compound  space group  case  theory  atomic volume [Å³ per atom]  measured
high-temperature WLa2O6  -  biaxial ε∥ = -0.75%, (001) plane  optB88-vdW  15.1  unstrained WLa2O6 (Pmn21): volume 15.04 Å³/atom (298 K, diffraction)
Nb3B4  Immm, no. 71  biaxial ε∥ = +2.4%, (010) plane  PBEsol  10.6  unstrained Nb3B4 (Immm): volume 10.97 Å³/atom (diffraction)
Cd2TeCl2  P-3m1  -  HSE06+D3(BJ)  25.4  -
In4CdSb4Se  R3m, no. 160  -  PET-MAD-S 1.6 (machine-learned potential)  33.9  -
Be5Cd3S4Se4  P3m1, no. 156  16 GPa  r2SCAN+D4  16.4  -
BiZnMgSbN4  Pc, no. 7  -  PET-OMat-S (machine-learned potential)  15.2  -
ordered CdSe0.8Te0.2  R3m, no. 160  biaxial ε∥ = +1%, (11-20) plane  HSE06  30.5  -
GaIrTiCa  F-43m, no. 216  -  PBEsol  16.2  -
ordered Si0.125Ge0.875  P-4m2, no. 115  +1.5% axial strain in the [001] direction  MACE-MPA-0 (machine-learned potential)  23.0  -
ordered MgGeP1.5As0.5  Pm, no. 6  -2% axial strain in the [001] direction  r2SCAN0  22.3  -
ordered CdS0.2Se0.2Te0.6  Cm, no. 8  -  r2SCAN  31.7  -
ZnCa2S3  P-3m1, no. 164  -  BLYP  22.0  -